Ca2SnF8 [C2/m], [010], [001] shear strain component = +0.75% by SCAN+rVV10 -> calculated Eg (direct) 5.512 eV
perovskite LaLuO3, +2% uniaxial deformation along [100] by HSEsol -> calculated Eg (direct) 6.205 eV; vs experimental value: LaLuO3 (Pnma): optical gap 5.6 eV (at an unstated temperature, on a single crystal)
RbBrF6 [R-3m], +3% (10-10) biaxial strain by TPSSh -> calculated Eg (direct) 5.027 eV
GaAl2As3 [P3m1] by TASK -> calculated Eg (direct) 2.228 eV
CaZnBr2 [R-3m] by HISS -> calculated Eg (direct) 3.361 eV
CaZnGeS4 [I-4] by HSE06 -> calculated Eg (direct) 3.105 eV, direction-averaged hole mass mh (harmonic mean) 0.923 m_e
NaO2Cl [C2/c] by PBEsol+D3 -> calculated Eg (direct) 2.200 eV
In2BP3 [I-4m2], -1.5% uniaxial deformation along [001] by LDA -> calculated Eg (direct) 0.279 eV
InGa3Te3S [P3m1], external pressure of 1.5 GPa by rVV10 (remark: doubtful: the gap is so narrow that the bands may be crossed or inverted) -> calculated Eg (direct) 0.211 eV
Ag2HgSiS2Se2 [Fmm2] by HSE12s -> calculated Eg (direct) 1.431 eV
InAl6N7 [R3m], -0.5% uniaxial deformation along [0001] by r2SCAN -> calculated Eg (direct) 1.831 eV
Ca2InSbO6 [C2/m], -0.8% (100) biaxial strain by RS-DDH -> calculated Eg (direct) 4.913 eV; vs experimental value: unstrained Ca2InSbO6 (P21/c): band gap 4.5 eV (powder, diffuse reflectance)
InGa3SbAs3 [Amm2], at 2 GPa by PBEsol (remark: doubtful: the gap is so narrow that the bands may be crossed or inverted) -> calculated Eg (direct) 0.019 eV
Mg2AsH [R-3m], in the Mg2PH lattice by SCAN -> calculated Eg (direct) 3.023 eV
SrAl4S7 [C2/c], uniaxially strained by +2% along [010], zero transverse strain by r2SCAN -> calculated Eg (direct) 3.308 eV
InGa5P6 [P-4m2] by r2SCAN -> calculated Eg (direct) 1.777 eV
wurtz-stannite Ag2CdSiS4, +1.2% (010) biaxial strain by DD-PBE0 -> calculated Eg (direct) 2.332 eV; vs experimental value: unstrained Ag2CdSiS4 (Pmn21): band gap 2.56 eV (powder, diffuse reflectance)
InGaAlN3 [Cmc21] by HSE06 -> calculated Eg (direct) 2.606 eV
Hf2ZrTiO8 [Cmm2], +2.4% biaxial strain in the (001) plane, other dimensions held by HSE06 -> calculated Eg (direct) 4.226 eV, elastic strain energy 19.09 meV per atom, avg. in-plane stress (+ = tension) 9.905 GPa
AgCuHgGeSe4 [I-4], -1% (100) biaxial strain by HSE06 -> calculated Eg (direct) 0.391 eV
Cs2Na3LiF6 [C2] by HISS -> calculated Eg (direct) 9.178 eV
SnHfSiGeO7 [P1], -2.4% uniaxial deformation along [001] by HSE06 -> calculated Eg (direct) 4.186 eV
Cd4Zn4S5Se3 [R3m], in the Mg4Zn4S5Se3 lattice by HSE06 -> calculated Eg (direct) 1.844 eV
BaMgSe2O6 [R-3] by r²SCANh+SOC -> calculated Eg (direct) 5.709 eV